Computed values

Crystal, Symmetry, System, lab value, Functional, Remark, Result
Rb2AgInF6, Fm-3m, -, -, DFT (PBEsol), without LO-TO splitting, highest optical phonon frequency at Γ 491 cm-1
CrNiSe2, P-3m1, +0.8% uniaxial strain parallel to [1-100], -, DFT (PBE), -, electronic density of states near the Fermi level (within about 0.2 eV) 0.600 states/eV per atom; spin polarisation near the Fermi level 53.48 %; highest spin magnetic moment among all atomic sites 2.770 Bohr magnetons
HfMoSi4, F222, -, -, rev-vdW-DF2, doubtful: it includes the strain energy of another functional's geometry, ΔEf -0.4 eV/atom
NiCdBi8, C222, -, -, DFT-LDA, -, electronic density of states near the Fermi level (within about 0.2 eV) 0.550 states/eV per atom
tin(IV) bromide, P21/c, 2 GPa, SnBr4 (P21/c) at ambient pressure: volume = 38.96 Å³/atom (diffraction), r²SCAN+D3(BJ), -, cell volume per atom 31 Å3/atom
Ru5Si3, Pbam, +1.2% uniaxial strain parallel to [001], -, PET-OMat-S (machine-learned potential), -, cell volume per atom 13 Å3/atom
ZrWSe5, I4mm, 1.5 GPa, -, GFN1-xTB (tight binding), -, computed E_gap 0.0 eV
TaCrN2, P3m1, FM state, -, SCAN, -, net magnetic moment μ 0.4 μB/atom
Zn3PAs, Cmme, 16 GPa, -, r2SCAN meta-GGA, -, maximum distance from P to its first-shell neighbors 2.335 Å; (V − V0)/V0 -14.03 %
cotunnite-type strontium hydride, -, -, -, DFT-LDA, -, computed minimum direct energy gap 3.574 eV
Ni2GeSi, P21/m, -, -, SCAN, doubtful: it includes the strain energy of another functional's geometry, ΔEf -0.4 eV/atom
HfZr3Se8, Cmmm, -, -, DFT-LDA, -, computed E_gap 0.0 eV
alpha-MnTe, P63/mmc, +0.5% uniaxial strain along [1-100], unstrained MnTe (P63/mmc): volume = 25.08 Å³/atom (diffraction), MACE-MPA-0 (machine-learned potential), -, cell volume per atom 24 Å3/atom
palladium, Fd-3m, -, Pd (Fm-3m): volume = 14.75 Å³/atom (diffraction), r2SCAN meta-GGA, -, cell volume per atom 16 Å3/atom
molybdenum disulfide, -, "two-dimensional crystal, +1.6% in-plane uniaxial strain perpendicular to the shortest lattice vector", -, non-SCC DFTB+LJ (tight binding), -, strain energy 3.384 meV/atom; uniaxial stress as force per unit width (positive for tension) 2.177 N/m
CrFeNi2, P4mm, -, -, DFT (PBE), -, net magnetic moment μ 0.7 μB/atom
K5PS4Cl2, Amm2, on the lattice of Ag5PS4Cl2, -, revPBE, -, direction-averaged hole mass mh (harmonic mean) 1.157 m0
Pb4SSe3, Pmm2, Pm before optimization, -, rev-vdW-DF2, -, ΔEf -0.6 eV/atom
MgZnSn2O6, R3, -, -, DFT-LDA, -, ΔEf -2.0 eV/atom
body-centered cubic gallium, Im-3m, -, "Ga (Cmcm): volume = 18.68 Å³/atom (257 K, diffraction)", DFT (PBE), doubtful, cell volume per atom 19 Å3/atom
Sb4Se3Te3, Pm, -, -, GLLB-SC, -, electron effective mass m* 0.33 m0
Ru3Ir, Pmm2, "(010) in-plane biaxial strain of +1.5%, no out-of-plane cell relaxation", -, rev-vdW-DF2, -, electronic density of states near the Fermi level (within about 0.2 eV) 0.837 states/eV per atom; mean Fermi velocity ⟨vF⟩ 5.666 10⁵ m/s
ScGaAl2N4, P4mm, -, -, DFT (PBEsol), -, cell volume per atom 10 Å3/atom
Pb2ZrNbO6, P4/mmm, (001) in-plane biaxial strain of +2%, -, DFT (PBEsol), -, electronic density of states near the Fermi level (within about 0.2 eV) 0.454 states/eV per atom; strain energy 11.59 meV/atom; direction-averaged in-plane stress σip (positive for tension) 6.599 GPa
NiAs-type titanium monosulfide, -, -, volume = 15.18 Å³/atom (diffraction), PET-OMat-S (machine-learned potential), -, cell volume per atom 15 Å3/atom
Ag3AlGa2S3Se3, Cm, -, -, rVV10, -, computed E_gap 0.0 eV
La2RuAlO6, P4/mmm, 4.5 GPa, -, DFT (PBEsol), -, computed E_gap 0.0 eV
ZnCdHg2S2Te2, P3m1, (0001) in-plane biaxial strain of -2%, -, PET-OMat-S (machine-learned potential), -, strain energy 5.673 meV/atom; direction-averaged in-plane stress σip (positive for tension) -1.559 GPa
Fe3GaC, Pm-3m, spin-restricted, -, WC, doubtful, electronic density of states near the Fermi level (within about 0.4 eV) 1.232 states/eV per atom
hexagonal boron nitride, -, (0001) in-plane biaxial strain of -1.2%, "BN (hexagonal layered, P63/mmc): smallest direct gap = 6.36 eV (film, 300 K, photocurrent excitation spectroscopy)", non-SCC DFTB+LJ (tight binding), -, computed minimum direct energy gap 3.483 eV
TiWN, Cm, -0.75% biaxial strain in the (001) plane, -, DFT (PBEsol), -, electronic density of states near the Fermi level (within about 0.2 eV) 0.363 states/eV per atom; strain energy 2.090 meV/atom; direction-averaged in-plane stress σip (positive for tension) -3.704 GPa
SnTi3O8, P-4, -, -, BLYP, -, ΔEf -2.8 eV/atom